First-principles data

1. Ba2TiRuO6 [P4/mmm], -3% biaxial strain in the (001) plane: DFT (PBEsol) lattice constant a 3.844 Å, lattice constant c 8.165 Å, density 7.151 g/cm³, mean distance to the nearest neighbour 2.100 Å, shortest distance from Ru to its first shell of neighbours 1.922 Å, longest distance from Ru to its first shell of neighbours 2.066 Å
2. Na2Sb4O11 [R-3c]: r2SCAN meta-GGA lattice constant a 6.235 Å, lattice constant c 35.65 Å, density 5.884 g/cm³, mean distance to the nearest neighbour 2.034 Å, shortest distance from Sb to its first shell of neighbours 1.960 Å, longest distance from Sb to its first shell of neighbours 2.034 Å
3. PtPd2NiSi4 [Pm], external pressure of 3 GPa: DFT (PBEsol) lattice constant a 5.427 Å, lattice constant b 3.452 Å, lattice constant c 5.875 Å, density 8.734 g/cm³, mean distance to the nearest neighbour 2.364 Å, shortest distance from Pd to its first shell of neighbours 2.394 Å
4. Fe3Mn6GeSi2 [P-3m1], -1.5% biaxial strain in the (0001) plane: DFT (PBEsol) lattice constant a 3.875 Å, lattice constant c 9.731 Å, density 8.213 g/cm³, mean distance to the nearest neighbour 2.376 Å, shortest distance from Mn to its first shell of neighbours 2.372 Å, longest distance from Mn to its first shell of neighbours 2.814 Å
5. MgMnSb2 [P4/nmm]: DFT (PBEsol) lattice constant a 4.217 Å, lattice constant c 9.716 Å, density 6.205 g/cm³, mean distance to the nearest neighbour 2.839 Å
6. Ba2TiSnO6 [P4/mmm]: r2SCAN meta-GGA lattice constant a 5.744 Å, lattice constant c 4.079 Å, density 6.630 g/cm³, mean distance to the nearest neighbour 2.176 Å, shortest distance from O to its first shell of neighbours 1.980 Å, longest distance from O to its first shell of neighbours 2.082 Å
7. AgO4I [I-42m], -1% biaxial strain parallel to (001): PBE+D3(BJ) lattice constant a 5.168 Å, lattice constant c 7.214 Å, density 5.151 g/cm³, mean distance to the nearest neighbour 1.910 Å, shortest distance from O to its first shell of neighbours 1.810 Å, longest distance from O to its first shell of neighbours 1.810 Å [measured: unstrained AgO4I (I41/a): density 5.57 g/cm³]
8. TiVO4 [P21/c]: r2SCAN meta-GGA lattice constant a 5.417 Å, lattice constant b 4.534 Å, lattice constant c 5.418 Å, density 4.448 g/cm³, mean distance to the nearest neighbour 1.917 Å, β of the conventional cell 114.0 °
9. Rb4GaVF12 [P-3m1]: DFT (PBEsol) lattice constant a 5.913 Å, density 3.717 g/cm³, mean distance to the nearest neighbour 2.048 Å, shortest distance from Rb to its first shell of neighbours 2.682 Å, longest distance from Rb to its first shell of neighbours 2.960 Å
10. Co2Ni3CuAl6 [Cm]: DFT (PBE) lattice constant a 12.22 Å, lattice constant b 4.100 Å, lattice constant c 7.074 Å, density 5.921 g/cm³, mean distance to the nearest neighbour 2.474 Å, β of the conventional cell 124.8 °
11. Ti4Co5Ni [P4/mmm], -0.5% biaxial strain in the (110) plane: DFT (PBEsol) lattice constant a 2.980 Å, lattice constant c 13.56 Å, density 7.512 g/cm³, mean distance to the nearest neighbour 2.471 Å, shortest distance from Co to its first shell of neighbours 2.431 Å, longest distance from Co to its first shell of neighbours 2.980 Å
12. α-NaS [P-62m], +2.4% biaxial strain parallel to (0001): DFT (PBE) lattice constant a 7.855 Å, lattice constant c 5.345 Å, density 1.920 g/cm³, mean distance to the nearest neighbour 2.550 Å, shortest distance from Na to its first shell of neighbours 2.912 Å, longest distance from Na to its first shell of neighbours 2.999 Å [measured: unstrained NaS (α, Na2O2 type, P-62m): density 2.01 g/cm³; unstrained NaS (P-62m): a = 7.629, c = 5.394 Å (X-ray rotation and powder photographs)]
13. Ga2AlN3 [P3m1], external pressure of 6 GPa: DFT (PBE) lattice constant a 3.155 Å, lattice constant c 15.35 Å, density 5.229 g/cm³, mean distance to the nearest neighbour 1.916 Å, shortest distance from Ga to its first shell of neighbours 1.933 Å, longest distance from Ga to its first shell of neighbours 1.963 Å
14. CoNiSi2 [Pmn21], +3% biaxial strain parallel to (100): DFT (PBEsol) lattice constant a 2.979 Å, lattice constant b 5.320 Å, lattice constant c 5.891 Å, density 6.181 g/cm³, mean distance to the nearest neighbour 2.272 Å, shortest distance from Si to its first shell of neighbours 2.260 Å
15. V2AlC MAX phase [P63/mmc], -2% biaxial strain in the (0001) plane: r2SCAN meta-GGA lattice constant a 2.829 Å, lattice constant c 13.27 Å, density 5.084 g/cm³, mean distance to the nearest neighbour 2.177 Å, shortest distance from Al to its first shell of neighbours 2.714 Å, longest distance from Al to its first shell of neighbours 2.829 Å [measured: unstrained V2AlC (H phase (Cr2AlC type), P63/mmc): a = 2.913, c = 13.14 Å; unstrained V2AlC (P63/mmc): density 4.81 g/cm³ (polycrystal)]
16. Cs2TiCl3Br3 [R3m], external pressure of 3 GPa: DFT (PBEsol) lattice constant a 7.022 Å, lattice constant c 17.10 Å, density 4.502 g/cm³, mean distance to the nearest neighbour 2.636 Å
17. δ-MoN [P63mc], -1% biaxial strain parallel to (0001): DFT (PBE) lattice constant a 5.696 Å, lattice constant c 5.694 Å, density 9.131 g/cm³, mean distance to the nearest neighbour 2.144 Å, shortest distance from N to its first shell of neighbours 2.127 Å, longest distance from N to its first shell of neighbours 2.223 Å [measured: unstrained MoN (hexagonal): density 9.18 g/cm³ (theoretical density); unstrained MoN (hexagonal, P63mc): a = 5.725, c = 5.608 Å (superstructure cell with doubled axes)]
18. TaNbV2N4 [Pm]: DFT (PBE) lattice constant a 7.437 Å, lattice constant b 2.872 Å, lattice constant c 7.438 Å, density 9.082 g/cm³, mean distance to the nearest neighbour 2.112 Å, β of the conventional cell 96.43 °
19. Sn2PtS4Se2 [P3m1], external pressure of 4 GPa: PBE+D3(BJ) lattice constant a 3.674 Å, lattice constant c 15.28 Å, density 6.683 g/cm³, mean distance to the nearest neighbour 2.539 Å, shortest distance from Sn to its first shell of neighbours 2.562 Å, longest distance from Sn to its first shell of neighbours 2.662 Å
20. La3YO6 [P3m1], [1-100] axis strained uniaxially by -1%: DFT (PBE) lattice constant a 3.861 Å, lattice constant c 12.25 Å, density 6.259 g/cm³, mean distance to the nearest neighbour 2.373 Å, shortest distance from La to its first shell of neighbours 2.327 Å, longest distance from La to its first shell of neighbours 2.700 Å
21. Mg2Zn2S3Se [Amm2], -2% biaxial strain parallel to (100): DFT (PBE) lattice constant a 4.043 Å, lattice constant b 7.830 Å, lattice constant c 11.09 Å, density 3.355 g/cm³, mean distance to the nearest neighbour 2.392 Å, shortest distance from S to its first shell of neighbours 2.354 Å
22. CdSnNAs [R3m]: DFT (PBEsol) lattice constant a 3.757 Å, lattice constant c 20.58 Å, density 6.337 g/cm³, mean distance to the nearest neighbour 2.326 Å
23. Li2MgPb [Fm-3m]: DFT (PBEsol) lattice constant a 6.746 Å, density 5.310 g/cm³, mean distance to the nearest neighbour 2.921 Å [measured: a = 6.781 Å (Cu2MnAl type)]
24. HoRu2Sn2 [I4/mmm]: DFT (PBEsol) lattice constant a 4.470 Å, lattice constant c 10.56 Å, density 9.510 g/cm³, mean distance to the nearest neighbour 2.738 Å
25. Au2CuSn3 [Cmc21], +1% biaxial strain parallel to (001): DFT (PBE) lattice constant a 4.378 Å, lattice constant b 22.91 Å, lattice constant c 5.418 Å, density 9.944 g/cm³, mean distance to the nearest neighbour 2.760 Å, shortest distance from Au to its first shell of neighbours 2.704 Å
26. Fe2RhNi [P4/mmm], [001] axis strained uniaxially by +1.5%: DFT (PBE) lattice constant a 3.004 Å, lattice constant c 11.17 Å, density 9.004 g/cm³, mean distance to the nearest neighbour 2.525 Å, shortest distance from Fe to its first shell of neighbours 2.470 Å, longest distance from Fe to its first shell of neighbours 2.612 Å
27. CdZnSe2 [Cm], -2.4% biaxial strain parallel to (001): DFT (PBEsol) lattice constant a 14.93 Å, lattice constant b 4.029 Å, lattice constant c 7.291 Å, density 5.660 g/cm³, mean distance to the nearest neighbour 2.478 Å, shortest distance from Se to its first shell of neighbours 2.429 Å
28. Pt2Ni3Cu5 [C2/m], -3% uniaxial strain along [100]: DFT (PBE) lattice constant a 4.335 Å, lattice constant b 13.26 Å, lattice constant c 4.476 Å, density 11.94 g/cm³, mean distance to the nearest neighbour 2.528 Å, shortest distance from Ni to its first shell of neighbours 2.506 Å
29. TiSnS4 [P3m1]: PBE+D3(BJ) lattice constant a 3.531 Å, lattice constant c 11.48 Å, density 3.949 g/cm³, mean distance to the nearest neighbour 2.497 Å
30. alpha-quartz SiO2, [1-100] axis strained uniaxially by -3%: DFT (PBEsol) lattice constant a 4.853 Å, lattice constant c 5.462 Å, density 2.642 g/cm³, mean distance to the nearest neighbour 1.620 Å, shortest distance from Si to its first shell of neighbours 1.619 Å, longest distance from Si to its first shell of neighbours 1.625 Å [measured: unstrained SiO2 (α-quartz, P3221): a = 4.914, c = 5.405 Å; unstrained SiO2 (β-quartz (low-temperature, trigonal), P3121): density 2.65 g/cm³ (298 K)]
31. CsFeS2 [Immm]: DFT (PBE) lattice constant a 5.326 Å, lattice constant b 7.220 Å, lattice constant c 12.47 Å, density 3.502 g/cm³, mean distance to the nearest neighbour 2.546 Å, shortest distance from Fe to its first shell of neighbours 2.209 Å [measured: a = 5.42, b = 7.13, c = 11.92 Å (diffraction, on the paper's own axes), density 3.64 g/cm³ (X-ray density, X-ray diffraction)]
32. ZrMnAu [C2/m]: DFT (PBEsol) lattice constant a 10.92 Å, lattice constant b 3.031 Å, lattice constant c 6.627 Å, density 11.07 g/cm³, mean distance to the nearest neighbour 2.704 Å, β of the conventional cell 110.2 °